First-principles data

SnBiSbTe4 (R3m), neutral native Te interstitial (Te(i)), 28-atom cell, from the pure elements; PET-MAD-S 1.6 (machine-learned potential) (remark: doubtful: it includes the strain energy of another functional's geometry); defect formation energy: 1.8 eV
4H-lead(II) iodide, 2D sheet, 3 layers; r2SCAN+rVV10; cleavage energy Ecl: 0.2 J/m2
β-diantimony tetroxide; PBE+D3(BJ); calculated band gap: 2.3 eV; vs observed: SbO2 (Pna21): band gap = 3.26 eV (powder, UV-vis absorption at room temperature)
CuSe2 (Pnnm), Ag substituting for Cu, 1 in 8; PBEsol; ΔE_sub: 0.3 eV
CsGeBr2Cl(010) surface (Cm), 4.0 Å film; r²SCAN; calculated minimum direct band gap: 3.900 eV
ordered Zr0.5Ti0.5N(11-20) surface (P-6m2), 6.2 Å film; LDA; WF: 3.7 eV
KAg (P4/mmm); r2SCAN+D4; DOS near EF (about ±0.4 eV): 0.159 states/eV per atom
WSnO4(100) surface (Cmmm), 6.8 Å film; PBEsol; WF: 5.2 eV
MgHfAs2 (I-42d); PBEsol; harmonic average of the effective mass of holes over crystal directions: 1.232 m_e; Hill-averaged shear modulus GH: 10.62 GPa; modulus of elasticity (Hill average): 29.99 GPa; elastic tensor component C11: 69.58 GPa; elastic tensor component C12: 49.76 GPa; elastic tensor component C13: 51.91 GPa
Co2Al5(001) surface (C2/m), 17.8 Å film; LDA; surface energy σ: 1.6 J/m2
Fe3Pt3Sb2As (P-6); PBE; atomic volume: 16 Å³/atom
NiFe (P4/mmm); PBE; cell length a: 2.475 Å; lattice constant c: 11.16 Å; ρ_calc: 8.350 g/cm³; average nearest-neighbor distance: 2.475 Å; shortest interatomic distance: 2.475 Å; vs observed: NiFe (tetrataenite, P4/mmm): density = 8.28 g/cm³
Ni3Sn2Sb2(001) surface (C2/m), 15.4 Å film; PBEsol; WF: 4.5 eV
Cs2PdBiAs (Amm2); PBE; CBM effective mass: 0.31 m_e
In6P3SbAs2(10-10) surface (P31m), 6.4 Å film; PBEsol; electron affinity χ: 4.3 eV
ordered WSe1.25S0.75 (Cm), neutral S vacancy (V(S)) (site 3 of 3), 24-atom cell, from the pure elements; LDA (remark: doubtful: it includes the strain energy of another functional's geometry); defect formation energy: 4.1 eV